[r2SCAN] Y4Se5S in P-1: cell volume per atom = 28.2 Å^3/atom
[r2SCAN] Hg₂Zn₃SSe₄ in No. 160, under biaxial strain of +2.4% in the (11-20) plane (remark: without LO-TO splitting): ω_max(Γ) = 296 cm⁻¹
[PET-OMat-S (machine-learned potential)] BeCN₂ in No. 119, uniaxially strained by +1% along [001]: cell volume per atom = 9.6 Å^3/atom
[PET-OMat-S (machine-learned potential)] AgInSnSe4 in I-4: average lattice thermal conductivity at 300 K = 2.000 W/(m·K), in-plane (⊥ c) lattice thermal conductivity at 300 K = 1.949 W/(m·K), κph ∥ c at 300 K = 2.100 W/(m·K), average κL at 300 K (isotopically pure) = 2.012 W/(m·K); vs experimental value: AgInSnSe4 (alloy, I-42d): thermal conductivity 0.47 W/(m K) (295 K)